Y₃Au₃Sb₄ in #220 was studied in r2SCAN, where its calculated band gap equals 0.8 eV.
K₆CaCl₈ in #225 was studied in DD-RSH-CAM, where its calculated band gap equals 9.3 eV.
Within DD-RSH-CAM with spin-orbit coupling, TlNbO₂Br₂ in #38 is found to have a calculated band gap of 3.6 eV.
Cu4B4TeSe7 in P2 was studied in HSE06, where its calculated band gap equals 2.2 eV.
spinel MgCo₂O₄ was studied in r2SCAN, where its calculated band gap equals 1.8 eV.
Within r2SCAN, NbMoGeAs3 in Cm is found to have a calculated band gap of 0.0 eV.
ScNbN2 in P21/m was studied in r2SCAN, where its calculated band gap equals 0.0 eV.
Within HSE06, γ′-GaSe is found to have a calculated band gap of 2.1 eV. Measurements on GaSe (layered) find a band gap of 2.05 eV.
theta-Al₂O₃ in #12 was studied in GW (G0W0@r²SCAN), where its calculated band gap equals 8.1 eV. In the lab, it shows a band gap of 7.4 eV (θ).
ZnBeTe₂ in #115 was studied in HSE06, where its calculated band gap equals 2.5 eV.
PbTi2GeW2O12 in Pc was studied in r2SCAN, where its calculated band gap equals 2.0 eV.
LuB₃O₆ in #9 was studied in HSE06, where its calculated band gap equals 7.2 eV.
Within r2SCAN, YAG (Y₃Al₅O₁₂) in #230 is found to have a calculated band gap of 5.1 eV. Experiment gives Y3Al5O12 (Ia-3d) a band gap of 6.5 eV.
Within r2SCAN, Fe₃Co₉Si₄ in #221 is found to have a calculated band gap of 0.0 eV.
Within r2SCAN, K₁₂Al₂O₅ in #216 is found to have a calculated band gap of 0.0 eV.
4H-SnS₂ was studied in HSE06+D3, where its calculated band gap equals 2.0 eV. As measured, it has a band gap of 2.22 eV (4-layer polytype, optical absorption).
InBr in #63 was studied in r2SCAN, where its calculated band gap equals 1.3 eV. Experimentally, it has a band gap of 2.13 eV (single crystal, 2 K, wavelength-modulated absorption).
Within r²SCAN+rVV10, zinc-blende GeC in #216 is found to have a calculated band gap of 1.9 eV.
PbNb₂O₆ in #60 was studied in HSE06, where its calculated band gap equals 4.4 eV.
Ga₂Ge₂S₇ in #36 was studied in HSE06, where its calculated band gap equals 3.2 eV.
Within HSE06, KLuMg₆S₈ in #166 is found to have a calculated band gap of 3.8 eV.
Within HSE06, Ge3SiO8 in Pmmm is found to have a calculated band gap of 4.4 eV.
CoAl(BO₃)₂ in #155 was studied in DD-r²SCANH, where its calculated band gap equals 4.9 eV.
Li2HgSiTe4 in I-42m was studied in HSE06, where its calculated band gap equals 1.6 eV.
Within HSE06, Ag₂BeGeO₄ in #82 is found to have a calculated band gap of 2.2 eV.
SiB₂O₅ in #20 was studied in r2SCAN, where its calculated band gap equals 6.5 eV.
Within rev-vdW-DF2, HfTe5 in Cmcm is found to have a calculated band gap of 0.0 eV. In the lab, it shows a band gap of 0.03 eV (single crystal, 185 K, ARPES).
BaSrZn₂O₄ in #38 was studied in r2SCAN, where its calculated band gap equals 2.8 eV.
ordered IrSb₂.₂₅As₀.₇₅ in #146 was studied in HSE06, where its calculated band gap equals 0.6 eV.
Within HSE06, alpha-quartz GeO₂ is found to have a calculated band gap of 5.5 eV. Experimentally, it has a band gap of 6.6 eV (hexagonal, quartz type).
B₃ON₂F in #8 was studied in HSE06, where its calculated band gap equals 6.3 eV.
Ge2SiO6 in P42/mnm was studied in HSE06, where its calculated band gap equals 4.7 eV.